Task: estimate the DFT (PBEsol) result for the neutral Ba vacancy in Ba$_2$CaFeO$_6$ (space group Fm$\bar{3}$m, #225) (30-atom cell, from the pure elements).
Answer: ΔE$_f$ 8.7 eV

Q: What does r2SCAN meta-GGA give for the Pd$_2$Au$_3$Sn$_2$ (110) surface (space group C2/m, #12) (9.8 Å film)?
A: The workfunction is 4.6 eV.

Q: What does r2SCAN meta-GGA give for the ScAgF$_4$ (010) surface (space group P2$_1$/c, #14) (12.9 Å film)?
A: The surface energy per unit area is 0.7 J/m².

Q: What does HSE06 hybrid DFT give for Sn substituting for Ge (site 1 of 2) in SrGe2 (space group R-3m) (1 in 16)?
A: The computed E$_{gap}$ (HOMO-LUMO) is 0.000 eV.

Task: estimate the DFT (PBEsol) result for OsK2RbO4 (space group I-4m2, tetragonal).
Answer: minimum optical phonon frequency ω$_{min}$ at the Γ point (imaginary modes negative) -212.4 cm-1

Q: What does PET-OMAD-S (machine-learned potential) give for CaRu$_4$Sn$_6$ (space group I$\bar{4}$2m, #121)?
A: The single-crystal elastic constant C44 is 71.89 GPa, the VRH Poisson's ratio is 0.278, the longitudinal sound speed in the polycrystalline material is 4.936 km s⁻¹, the transverse wave speed c$_T$ in a polycrystalline solid is 2.737 km s⁻¹ and the Debye temperature derived from elastic moduli is 330.1 K.

Q: What does SevenNet-0 (machine-learned potential) give for the Fe$_2$Pt$_4$Pd$_3$ (100) surface (space group C2/m, #12) (8.2 Å film)?
A: The surface energy per unit area is 1.7 J/m².

Q: What does HSE06 hybrid DFT give for the neutral Ti vacancy (site 2 of 3) in Ti$_2$S$_3$ (space group P$\bar{3}$1c, #163) (40-atom cell)?
A: The average DOS within approximately ±0.4 eV of the Fermi level is 0.361 states/eV per atom.

Q: What does r2SCAN meta-GGA give for Sr$_4$MgZn$_3$ (space group I4/mmm, #139)?
A: The formation enthalpy is -0.1 eV per atom.

Task: estimate the HISS result for KTaO$_3$ (space group R$\bar{3}$, #148).
Answer: computed minimum direct band gap 7.185 eV
Experiment gives KTaO3 (Pm-3m) a smallest direct gap of 4.15 eV (295 K, spectroscopic ellipsometry).

Q: What does optB86b-vdW give for Sr$_2$Ni$_3$Pd$_3$Sn (space group P1, #1) (remark: doubtful: it includes the strain energy of another functional's geometry)?
A: The ΔE$_{mix}$ vs. C2/m Sr$_2$Pd$_6$Sn and C2/m Sr$_2$Ni$_6$Sn is 10.82 meV atom⁻¹.

Q: What does HSE06 hybrid DFT give for the ScWN$_3$ (001) surface (space group P2$_1$/m, #11) (15.0 Å film)?
A: The computed minimum direct band gap is 2.910 eV.

Task: estimate the GFN1-xTB (tight binding) result for In$_3$BP$_4$ (space group Pmm2, #25).
Answer: atomic volume 22 Å3/atom

Q: What does PBEsol+DMFT give for Mg substituting for Ti (next to 12 Co, 2 Ta and 2 Ti) in Ti2TaMoCo8 (space group Pmm2) (1 in 4)?
A: The max. long-lived d moment (PM state) is 0.413 Bohr magnetons and the highest instantaneous on-site magnetic moment of the d electrons is 1.824 Bohr magnetons.

Task: estimate the r2SCAN meta-GGA result for Hf$_3$Ta$_2$Ge$_3$ (space group P6$_3$/mcm, #193).
Answer: a 7.850 Å and unit cell dimension c 5.395 Å

Task: estimate the rVV10 result for In6 Re1 Se7 (space group No. 146) (short dopant–dopant distance).
Answer: total spin moment per cell 4 Bohr magnetons, largest single-site spin moment (m$_{max}$) 0.958 Bohr magnetons and E(pair) − E(isolated defects) -1.745 eV

Task: estimate the vdW-DF-cx+U+SOC result for EuMgAl$_3$ (space group F222, #22).
Answer: average DOS within approximately ±0.4 eV of the Fermi level 0.299 states/eV per atom, largest single-site spin moment (m$_{max}$) 6.696 Bohr magnetons and maximum absolute m$_{orb}$ over all atomic sites 0.047 Bohr magnetons

Q: What does r2SCAN+rVV10 give for a Sn-on-Se substitution (site 4 of 4) in 6R-TaSe$_2$ (6.25% Sn)?
A: The a is 3.456 Å, the unit cell dimension c is 37.50 Å, the average nearest-neighbor distance at the 3-coordinate dopant site is 2.933 Å and the relative variation of the volume per atom is -2.123 %.

Q: What does r2SCAN meta-GGA give for Hf$_5$Si$_4$ (space group P$\bar{3}$1m, #162)?
A: The average DOS within approximately ±0.4 eV of the Fermi level is 0.417 states/eV per atom.

Task: estimate the DFT (PBEsol) result for Ta$_5$AlSi$_2$ (space group I4/mcm, #140).
Answer: incompressibility 215 GPa

Q: What does DFT-LDA give for the Rb$_2$TeSe$_2$ (110) surface (space group Cmc2$_1$, #36) (12.7 Å film)?
A: The conduction band minimum below the vacuum level is 2.8 eV.

Q: What does HSE06 hybrid DFT give for the AgAl$_8$ (101) surface (space group I4/mmm, #139) (10.9 Å film) (remark: doubtful: it includes the strain energy of another functional's geometry)?
A: The surface energy per unit area is 1.0 J/m².

Task: estimate the HSE06 hybrid DFT result for the AcOBr (100) surface (space group P4/nmm, #129) (10.7 Å film).
Answer: mean NN distance 2.714 Å, film thickness measured between the outermost atomic centers 8.754 Å and smallest interatomic separation 2.341 Å

Task: estimate the HSE06 hybrid DFT result for BaCeN$_2$ (space group P6$_3$/mmc, #194).
Answer: computed band-gap energy 1.4 eV

Task: estimate the HSE06 hybrid DFT result for a (110) film of Nb$_8$Pt (about 14 Å thick, with Ta for the outermost Nb).
Answer: workfunction 4.9 eV

Q: What does RS-DDH give for 2H-GaS?
A: The computed maximum gap around the Fermi energy is 2.535 eV and the computed E$_{gap}$ (HOMO-LUMO) is 2.535 eV.
In the lab, it shows a band gap of 2.5 eV.

Q: What does DFT (PBEsol) give for Si substituting for In in Hf4In2BN (space group P-3m1) (1 in 8)?
A: The substitution energy is 0.1 eV.

Task: estimate the r2SCAN+SOC result for the (110) surface of TaWN2 (space group Cmc21) (8.1 Å film) (remark: doubtful: it includes the strain energy of another functional's geometry).
Answer: surface energy per unit area 2.3 J/m²

Q: What does SevenNet-0 (machine-learned potential) give for the (110) surface of chalcopyrite AgInSe2 (space group I-42d) (10.7 Å film)?
A: The surface energy per unit area is 0.2 J/m².

Q: What does DFT-LDA give for AlGa$_3$Te$_{10}$ (space group P1, #1)?
A: The computed band-gap energy is 0.5 eV.

Task: estimate the DFT (PBEsol) result for Fe$_5$Co$_2$Pt$_2$Ni (space group P4mm, #99).
Answer: single-crystal elastic constant C13 187.2 GPa, single-crystal elastic constant C33 292.3 GPa, single-crystal elastic constant C44 131.3 GPa, largest single-site spin moment (m$_{max}$) 2.878 Bohr magnetons, VRH Poisson's ratio 0.307 and longitudinal sound speed in the polycrystalline material 5.461 km s⁻¹

Q: What does HSE06+D3(BJ) give for a sheet of SbAt3 (space group R-3) (1 layer) (remark: doubtful: it includes the strain energy of another functional's geometry)?
A: The formation enthalpy is -0.4 eV per atom.